DFT results

Compound; Space group; Case; measured; Theory; Remark; Result
Ni3S2; R32; -; a = 5.748, c = 7.124 Å (X-ray powder diffraction with internal standard), density 5.82 g/cm³ (heazlewoodite, measured specific gravity, natural mineral); PBE; -; "lattice constant a 5.725 Å; lattice constant c 7.132 Å; density 5.911 g/cm³; mean distance to the nearest neighbour 2.255 Å; shortest distance between two atoms 2.255 Å"
Cd4SSeTe2; R3m; -; -; r2SCAN; -; "lattice constant a 4.444 Å; lattice constant c 43.56 Å; density 5.454 g/cm³; mean distance to the nearest neighbour 2.678 Å; shortest distance between two atoms 2.553 Å"
SiGe; P1; Mn at the Si position (site 5 of 5), 1 out of 15; -; r2SCAN; -; "lattice constant a 3.938 Å; lattice constant b 5.530 Å; lattice constant c 10.39 Å; mean distance from the doped site to its 4 nearest neighbours 2.447 Å; change in volume per atom 0.647 %"
CrB-type nickel monoboride; -; -; a = 2.925, b = 7.396, c = 2.966 Å (diffraction, on the paper's own axes), density 7.13 g/cm³ (CrB type); PBEsol; -; "lattice constant a 2.897 Å; lattice constant b 7.311 Å; lattice constant c 2.969 Å; density 7.343 g/cm³; mean distance to the nearest neighbour 1.935 Å; shortest distance between two atoms 1.788 Å"
Al3AsSb2; I-4m2; -; -; LDA; doubtful; "lattice constant a 4.205 Å; lattice constant c 17.82 Å"
Li3Ga2AlO6; C2/m; -; -; PBEsol; -; "lattice constant a 4.989 Å; lattice constant b 8.640 Å; lattice constant c 5.067 Å; density 4.560 g/cm³; mean distance to the nearest neighbour 1.985 Å; β of the conventional cell 109.2 °"
FeNbTe3; P21/m; -; -; PBE+D3(BJ); -; "lattice constant a 7.340 Å; lattice constant b 3.429 Å; lattice constant c 10.04 Å; density 7.410 g/cm³; mean distance to the nearest neighbour 2.649 Å; β of the conventional cell 109.5 °"
Hg4ZnSe5; R3m; Ga at the Hg position (site 1 of 4), doped with 8.33% gallium; -; PBEsol; -; "lattice constant a 4.255 Å; lattice constant c 52.49 Å; mean distance from the doped site to its 4 nearest neighbours 2.458 Å; change in volume per atom -0.695 %"
caesium iodide; -; (001)-oriented slab, thickness ≈ 12 Å; -; r2SCAN; -; "lattice constant a 5.514 Å; mean distance to the nearest neighbour 3.868 Å; height between the outermost atoms 7.762 Å"
Sn3GeO8; Cmmm; Ga at the Sn position (site 1 of 2), 1 out of 6; -; r2SCAN; -; "lattice constant a 6.570 Å; lattice constant b 6.616 Å; lattice constant c 6.195 Å; mean distance from the doped site to its 6 nearest neighbours 1.999 Å; change in volume per atom -1.676 %"
SmPtSi3; Fmm2; -; -; PBE; doubtful: the pseudopotential, basis or grid may have caused an error; "lattice constant a 6.082 Å; lattice constant b 6.088 Å; lattice constant c 9.743 Å; density 7.912 g/cm³; mean distance to the nearest neighbour 2.560 Å; mean distance from Sm to its 17 nearest neighbours 3.274 Å"
TaTi2C2Si; P-6m2; W at the Ti position (6-fold site), doped with 25% tungsten; -; r2SCAN; -; "lattice constant a 3.088 Å; lattice constant c 17.82 Å; mean distance from the doped site to its 6 nearest neighbours 2.195 Å; change in volume per atom -0.117 %"